InGaTe2 (P-6m2) / SevenNet-0+D3(BJ) (machine-learned potential) / elastic constant C44 3.69 GPa
titanium (#225) / PBEsol / elastic constant C44 58.92 GPa / Poisson's ratio (Hill average) 0.353 / longitudinal speed of sound in a polycrystal 5.861 km/s / transverse speed of sound in a polycrystal 2.793 km/s / elastic Debye temperature 366.2 K [lab value: Ti (P63/mmc): longitudinal speed of sound = 6130 m/s (293 K), transverse speed of sound = 3.12 km/s (at room temperature); Ti (hcp, P63/mmc): Poisson's ratio = 0.33; Ti (phase not stated): Debye temperature = 420 K (calorimetric, from low-temperature heat capacity)]
In2PAs (P-4m2) / PBE+D3(BJ) / elastic constant C44 37.35 GPa / Poisson's ratio (Hill average) 0.296 / Vickers hardness (empirical estimate) 4.228 GPa / longitudinal speed of sound in a polycrystal 4.330 km/s / transverse speed of sound in a polycrystal 2.329 km/s / elastic Debye temperature 258.1 K
Ni3PdFe3Mn (#99) / PET-OMat-S (machine-learned potential) / elastic constant C44 102.9 GPa / Poisson's ratio (Hill average) 0.319 / longitudinal speed of sound in a polycrystal 5.656 km/s / transverse speed of sound in a polycrystal 2.914 km/s / elastic Debye temperature 422.6 K